First-principles data

SevenNet-l3i5 (machine-learned potential) gives Zr₃AuZn₂ (P4/mmm) a highest zone-centre vibration of the computed cell of 189.9 cm⁻¹.

PBEsol predicts that HgMn₃S₂Te₂ (R3m) (remark: not the ground state) has a net magnetic moment of 1.81 μB/atom.

mBEEF predicts that In2Al2P3As (R3m) (-1% uniaxial strain along [0001]) has an energy relative to the unstrained cell of 0.899 meV/atom and a uniaxial stress, positive in tension of -1.216 GPa.

PBEsol predicts that Cd5S4Se (Cm) (+1.5% uniaxial strain along [010]) (remark: without LO-TO splitting) has a highest zone-center phonon frequency of 290 cm-1.

r²SCAN gives Al3BNP3 (Cm) (remark: without LO-TO splitting) a highest zone-center phonon frequency of 687 cm-1.

LDA predicts that SrNiSeO₆ (P312) (at 4 GPa) (remark: without LO-TO splitting) has a highest zone-center phonon frequency of 736 cm-1.

MACE-MPA-0 (machine-learned potential) gives Hg2GeTe4 (I-42m) an elastic constant C44 of 15.67 GPa, a Poisson's ratio (Hill average) of 0.222, a longitudinal speed of sound in a polycrystal of 2.192 km/s, a transverse speed of sound in a polycrystal of 1.310 km/s and an elastic Debye temperature of 130.2 K.

PET-OMAD-S (machine-learned potential) gives MgPt₃O₆ (Cmmm) a shear modulus (Hill average) of 82.93 GPa, a Young's modulus (Hill average) of 219.4 GPa, a Poisson's ratio (Hill average) of 0.323, a longitudinal speed of sound in a polycrystal of 5.481 km/s, a transverse speed of sound in a polycrystal of 2.804 km/s and an elastic Debye temperature of 419.1 K.

HSE06 predicts that NaAuF₂ (P6₃/mmc) has an onset of strong absorption (10 per μm) of 3.537 eV, a reflectance at 589 nm of 11.94 %, a refractive index at 589 nm of 2.056, an extinction coefficient at 589 nm of 0.005, a refractive index at 193 nm of 1.514 and an extinction coefficient at 193 nm of 0.798.

r²SCAN gives WPtCu (P4/nmm) (-2% biaxial strain in the (110) plane) a volume of 14.0 Å³/atom.

PBEsol gives NbPd₂Al (P4/mmm) (at 4 GPa) (remark: without LO-TO splitting) a highest zone-center phonon frequency of 328 cm-1.

r2SCAN+rVV10 predicts that NiPtAl₂ (I-4m2) (constrained to the NiCuAl₂ lattice) has a density of states within about 0.2 eV of the Fermi level of 0.230 states/eV per atom, a mean Fermi velocity of 8.109 10⁵ m/s and a largest spin moment on one atom of 0.000 μB.

HSE06 gives MnCuZn₆ (P4/mmm) (+1% (001) biaxial strain) a volume of 14.5 Å³/atom.

r²SCAN gives HgZn3STe3 (P3m1) a volume of 27.9 Å³/atom.

r2SCAN+D3(BJ) predicts that rhombohedral ZnIn2S4 (R3m) (remark: without LO-TO splitting) has a highest zone-center phonon frequency of 373 cm-1.

PBEsol+SOC predicts that Ba₂SSe (R-3m) has a calculated smallest direct gap of 1.949 eV.

r²SCAN gives NbPd₂ (Immm) (-2% (100) biaxial strain) a volume of 15.3 Å³/atom.

r²SCAN predicts that ε-iron has a volume of 9.9 Å³/atom. Measurements on Fe (Im-3m) find a volume of 11.70 Å³/atom (8 K, diffraction).

MS2 predicts that diyttrium carbide electride has a density of states within about 0.2 eV of the Fermi level of 0.781 states/eV per atom and a mean Fermi velocity of 2.015 10⁵ m/s.

HSE06 gives BaSrSe₂O₆ (R-3) (uniaxially strained by +1.5% along [1-100]) a calculated smallest direct gap of 5.927 eV.

PET-OMAD-S (machine-learned potential) predicts that ZrCu₂Zn (Fm-3m) has a volume of 14.3 Å³/atom. Experiment gives ZrCu2Zn (Fm-3m) a volume of 14.75 Å³/atom (diffraction).

HSE06 gives Sn₃Ge₄C (P3m1) (uniaxially strained by +1% along [0001]) an energy relative to the unstrained cell of 1.160 meV/atom and a uniaxial stress, positive in tension of 1.505 GPa.

r2SCAN+D3(BJ) gives gallium(II) sulfide (R-3m) (uniaxially strained by -1% along [0001]) (remark: without LO-TO splitting) a highest zone-center phonon frequency of 369 cm-1. In experiments on GaS (3R rhombohedral R-3m), the highest zone-centre phonon is 362 cm⁻¹ (film, Raman).

PBEsol gives Co₄S₃OCl₄ (P3m1) (remark: doubtful: it includes the strain energy of another functional's geometry) a formation energy of -0.62 eV/atom.

LDA predicts that SrAl₂C₂ (P-3m1) has a mean electron effective mass of 0.35 m_e.

TPSS predicts that cooperite (platinum(II) sulfide) (at 6 GPa) has a calculated band gap of 0.69 eV. Experimentally, PtS (P42/mmc) at ambient pressure has a band gap of 0.64 eV (thermal gap).

r²SCAN predicts that PdAl₂ (Fm-3m) has a lattice constant a of 5.901 Å, a density of 5.185 g/cm³ and a mean distance to the nearest neighbour of 2.555 Å.

rVV10 predicts that selenium dioxide (C2/c) (remark: without LO-TO splitting) has a highest zone-center phonon frequency of 689 cm-1.

PBEsol predicts that ZrTi₃Au₄ (P4mm) (remark: doubtful) has an electron-phonon coupling constant λ of 0.250.

HSE06 gives CaCuB (P-6m2) a density of states within about 0.2 eV of the Fermi level of 0.543 states/eV per atom.

r²SCAN predicts that Mo3Cr5 (P4/mmm) has a density of 8.731 g/cm³, a mean distance to the nearest neighbour of 2.549 Å, a lattice constant a of 2.965 Å, a lattice constant c of 11.85 Å and a mean distance from the Mo site to its 8 nearest neighbours of 2.586 Å.

r2SCAN+SOC gives IrCu₅ (R32) a volume of 12.1 Å³/atom.